Calculated properties

| formula | space group | system | theory | remark | result | measured |
|---|---|---|---|---|---|---|
| manganese copper nitride Mn$_{7}$CuN$_{2}$ | P4/mmm | - | r2SCAN meta-GGA | - | density of states N(E) averaged over approximately E$_{F}$ ± 0.2 eV 0.499 states/eV per atom; electron spin polarization in an energy window around E$_{F}$ 44.54 %; maximum spin magnetic moment on a single atom 3.054 Bohr magnetons | - |
| intermetallic VCo | Pm$\bar{3}$m | +3% strain along [111], no Poisson relaxation | r2SCAN+SOC | - | density of states N(E) averaged over approximately E$_{F}$ ± 0.2 eV 0.531 states/eV per atom; maximum spin magnetic moment on a single atom 1.509 Bohr magnetons; magnitude of the largest atomic orbital magnetic moment 0.041 Bohr magnetons | - |
| SbAgSe$_{2}$ | R$\bar{3}$m | - | GGA-PBEsol | - | density of states N(E) averaged over approximately E$_{F}$ ± 0.2 eV 0.141 states/eV per atom | - |
| UPtP2 | P4/nmm | - | r2SCAN meta-GGA | - | density of states N(E) averaged over approximately E$_{F}$ ± 0.2 eV 0.813 states/eV per atom; electron spin polarization in an energy window around E$_{F}$ 42.14 %; maximum spin magnetic moment on a single atom 1.720 Bohr magnetons | - |
| monoclinic Ta2ReS6 | Cm, monoclinic | - | vdW-DF-C09 | - | density of states N(E) averaged over approximately E$_{F}$ ± 0.2 eV 0.383 states/eV per atom | - |
| barium hafnium molybdenum oxide Ba$_{2}$HfMoO$_{6}$ | Fm$\bar{3}$m | - | rMS-RPBEl | doubtful: a missing or small moment may come from starting with too little spin, or none | density of states N(E) averaged over approximately E$_{F}$ ± 0.2 eV 0.469 states/eV per atom | - |
| cadmium osmium bromide CdOsBr$_{6}$ | R$\bar{3}$ | - | GGA-PBEsol | - | density of states N(E) averaged over approximately E$_{F}$ ± 0.2 eV 0.820 states/eV per atom | - |
| intermetallic CoIr$_{2}$Pd$_{2}$ | I4/mmm | - | DFT-LDA | - | density of states N(E) averaged over approximately E$_{F}$ ± 0.2 eV 1.525 states/eV per atom; electron spin polarization in an energy window around E$_{F}$ -4.54 %; maximum spin magnetic moment on a single atom 0.921 Bohr magnetons | - |
| intermetallic Fe$_{3}$Co$_{4}$Pd$_{3}$ | P3m1 | - | GGA-PBEsol | - | density of states N(E) averaged over approximately E$_{F}$ ± 0.2 eV 1.039 states/eV per atom; electron spin polarization in an energy window around E$_{F}$ -65.80 %; maximum spin magnetic moment on a single atom 2.715 Bohr magnetons | - |
| intermetallic MnPt$_{6}$In | P4/mmm | under +5.4% shear between [110] and [001] | r2SCAN meta-GGA | - | density of states N(E) averaged over approximately E$_{F}$ ± 0.2 eV 0.732 states/eV per atom; electron spin polarization in an energy window around E$_{F}$ 13.31 %; maximum spin magnetic moment on a single atom 4.041 Bohr magnetons; energy relative to the unstrained structure 12.58 meV per atom; shearing stress (τ) 4.763 GPa | - |
| BaLuCuFeO5 | P4mm | +1.5% uniaxial strain along [110], other dimensions held | MS-PBEl | not the ground state | density of states N(E) averaged over approximately E$_{F}$ ± 0.2 eV 0.123 states/eV per atom; electron spin polarization in an energy window around E$_{F}$ 19.99 %; maximum spin magnetic moment on a single atom 3.969 Bohr magnetons | - |
| Sb$_{6}$TeSe$_{3}$ | Pm | +2.4% isotropic strain within the (100) plane | WC | - | density of states N(E) averaged over approximately E$_{F}$ ± 0.2 eV 0.414 states/eV per atom | - |
| La$_{6}$C$_{2}$SnSb | Fm$\bar{3}$m | - | HSE06 hybrid DFT | - | density of states N(E) averaged over approximately E$_{F}$ ± 0.2 eV 0.510 states/eV per atom; Voigt–Reuss–Hill shear modulus 46.10 GPa; VRH Young's modulus 112.7 GPa; single-crystal elastic constant C11 145.0 GPa; single-crystal elastic constant C12 29.02 GPa; single-crystal elastic constant C44 39.51 GPa | - |
| intermetallic NbMo$_{4}$PtAl$_{2}$ | Pm | - | HSEsol+SOC | - | density of states N(E) averaged over approximately E$_{F}$ ± 0.2 eV 0.475 states/eV per atom | - |
| Ge3Si6C | R3m | +2% biaxial strain in the (0001) plane, other dimensions held | r2SCAN meta-GGA | - | density of states N(E) averaged over approximately E$_{F}$ ± 0.2 eV 0.044 states/eV per atom; energy relative to the unstrained structure 10.44 meV per atom; avg. in-plane stress (+ = tension) 4.289 GPa | - |
| lanthanum platinum oxide LaPtO$_{4}$ | P$\bar{1}$ | - | GGA-PBEsol | - | density of states N(E) averaged over approximately E$_{F}$ ± 0.2 eV 0.567 states/eV per atom | - |
| MnN$_{2}$Se$_{2}$ | P$\bar{3}$m1 | - | HSE06 hybrid DFT | - | density of states N(E) averaged over approximately E$_{F}$ ± 0.2 eV 0.109 states/eV per atom; electron spin polarization in an energy window around E$_{F}$ 99.98 %; maximum spin magnetic moment on a single atom 3.664 Bohr magnetons | - |
| Sc3S4 | C2/m | -1.5% biaxial strain in the (010) plane | r2SCAN meta-GGA | - | density of states N(E) averaged over approximately E$_{F}$ ± 0.2 eV 0.290 states/eV per atom; energy relative to the unstrained structure 4.873 meV per atom; avg. in-plane stress (+ = tension) -2.470 GPa | - |
| intermetallic NbMoCu$_{3}$Al$_{3}$ | Pmm2 | +2.4% strain along [001], no Poisson relaxation | DFT-LDA | - | density of states N(E) averaged over approximately E$_{F}$ ± 0.2 eV 0.590 states/eV per atom | - |
| intermetallic Sc$_{3}$CuPd | P2/m | - | SCAN | - | density of states N(E) averaged over approximately E$_{F}$ ± 0.2 eV 0.845 states/eV per atom | - |
| intermetallic V$_{4}$Pd | Fmmm | at 4 GPa | mBEEF | - | density of states N(E) averaged over approximately E$_{F}$ ± 0.2 eV 1.201 states/eV per atom | - |
| intermetallic CaScPb$_{6}$ | P4/mmm | using the CaScIn$_{6}$ cell parameters | r2SCAN meta-GGA | - | density of states N(E) averaged over approximately E$_{F}$ ± 0.2 eV 0.458 states/eV per atom | - |
| intermetallic Ti$_{2}$Pb | Cmcm | - | r2SCAN meta-GGA | - | density of states N(E) averaged over approximately E$_{F}$ ± 0.2 eV 1.160 states/eV per atom | - |
| TiNi$_{3}$SiGe | P$\bar{6}$m2 | at 2 GPa | LAK | - | density of states N(E) averaged over approximately E$_{F}$ ± 0.2 eV 0.644 states/eV per atom | - |
| Co4N | Pm-3m | +1% uniaxial strain along [001] | SCAN | - | density of states N(E) averaged over approximately E$_{F}$ ± 0.2 eV 0.960 states/eV per atom; electron spin polarization in an energy window around E$_{F}$ -78.04 %; maximum spin magnetic moment on a single atom 2.053 Bohr magnetons | Co4N (Pm-3m): ordered moment = 1.48 μB (film, for Co, 300 K, XMCD) |
| lanthanum chromium cobalt phosphide La$_{2}$CrCo$_{3}$P$_{4}$ | P$\bar{4}$m2 | - | LDA+SOC | doubtful | density of states N(E) averaged over approximately E$_{F}$ ± 0.2 eV 0.517 states/eV per atom | - |
| intermetallic Ta$_{5}$Ag$_{3}$ | C2/m | +0.8% isotropic strain within the (010) plane | DFT-LDA | - | density of states N(E) averaged over approximately E$_{F}$ ± 0.2 eV 0.864 states/eV per atom | - |
| intermetallic Mg$_{2}$Au$_{2}$Ga | Immm | +2% isotropic strain within the (010) plane | r2SCAN meta-GGA | - | density of states N(E) averaged over approximately E$_{F}$ ± 0.2 eV 0.278 states/eV per atom; energy relative to the unstrained structure 5.252 meV per atom; avg. in-plane stress (+ = tension) 2.295 GPa | - |
| intermetallic TiGa$_{3}$ | Pm$\bar{3}$m | using the TiAl$_{3}$ cell parameters | r2SCAN meta-GGA | - | density of states N(E) averaged over approximately E$_{F}$ ± 0.2 eV 0.539 states/eV per atom; Fermi-surface average of v$_{F}$ 5.811 10⁵ m/s | - |
| SnTe2 | I4/mcm | on the lattice of PbTe2 | GGA-PBEsol | - | density of states N(E) averaged over approximately E$_{F}$ ± 0.2 eV 0.215 states/eV per atom; Voigt–Reuss–Hill shear modulus 12.81 GPa; VRH Young's modulus 34.30 GPa; single-crystal elastic constant C11 51.63 GPa; single-crystal elastic constant C12 43.11 GPa; single-crystal elastic constant C13 24.45 GPa | - |
| intermetallic Au$_{3}$Sn | Pmmn | - | r2SCAN+SOC | - | density of states N(E) averaged over approximately E$_{F}$ ± 0.2 eV 0.244 states/eV per atom | - |
| lithium germanide Li$_{5}$Ge | R32 | - | HSE06 hybrid DFT | - | density of states N(E) averaged over approximately E$_{F}$ ± 0.2 eV 0.276 states/eV per atom | - |